{"formula": "Zn2SeTe", "sg": "No. 115", "case": "+1% biaxial strain in the (100) plane", "measured": "unstrained ZnSe0.5Te0.5 (alloy, F-43m): band gap = 2.12 eV", "xc": "GW (G₀W₀@PBE)", "calculated Eg [eV]": 1.69}
{"formula": "TaSbO5", "sg": "No. 107", "xc": "rSCAN", "calculated Eg [eV]": 2.59}
{"formula": "Ce2SnO6", "sg": "No. 164", "xc": "DFT (PBE)", "calculated Eg [eV]": 1.57}
{"formula": "spinel silicon nitride", "case": "+1.6% biaxial strain in the (110) plane, other dimensions held", "measured": "unstrained Si3N4 (cubic spinel, Fd-3m): band gap = 4.8 eV (powder, soft X-ray absorption and emission spectroscopy)", "xc": "r2SCAN meta-GGA", "calculated Eg [eV]": 3.70}
{"formula": "Nb3TiN4", "sg": "No. 187", "case": "on the lattice of Nb3VN4", "xc": "r2SCAN meta-GGA", "calculated Eg [eV]": 0.00}
{"formula": "ScNaF4", "sg": "R-3m", "xc": "DFT (PBE)", "calculated Eg [eV]": 6.10}
{"formula": "Pt3Ag", "sg": "Pm-3m", "case": "on the lattice of Pt3Zn", "xc": "WC+SOC", "calculated Eg [eV]": 0.00}
{"formula": "Ba2ZrTiO6", "sg": "Fm-3m", "case": "-0.5% uniaxial strain along [110]", "measured": "unstrained Ba2ZrTiO6 (alloy, Pm-3m): band gap = 3.3 eV (diffuse reflectance)", "xc": "revTPSS", "calculated Eg [eV]": 2.49}
{"formula": "TaNbMo2C2", "sg": "No. 156", "xc": "DFT (PBE)", "calculated Eg [eV]": 0.00}
{"formula": "HfSeTe", "sg": "P2/m", "case": "-2.4% uniaxial strain along [100]", "xc": "PBE+D3(BJ)", "calculated Eg [eV]": 0.00}
{"formula": "InAlPSb", "sg": "No. 25", "xc": "HSE06 hybrid DFT", "calculated Eg [eV]": 0.82}
{"formula": "PbFCl-type CaFCl", "case": "at 5 GPa", "xc": "DFT (PBE)", "calculated Eg [eV]": 5.53}
{"formula": "Ba2TiSnO6", "sg": "P4/mmm", "case": "+4.5% uniaxial strain along [110]", "xc": "r2SCAN meta-GGA", "calculated Eg [eV]": 2.10}
{"formula": "In2GaAlS6", "sg": "No. 187", "case": "at 3 GPa", "xc": "rSCAN", "calculated Eg [eV]": 0.81}
{"formula": "Hg2SSe", "sg": "R-3m", "xc": "r2SCAN+SOC", "calculated Eg [eV]": 0.00}
{"formula": "Mn2Fe2Ni", "sg": "Fmm2", "xc": "DFT-LDA", "calculated Eg [eV]": 0.00}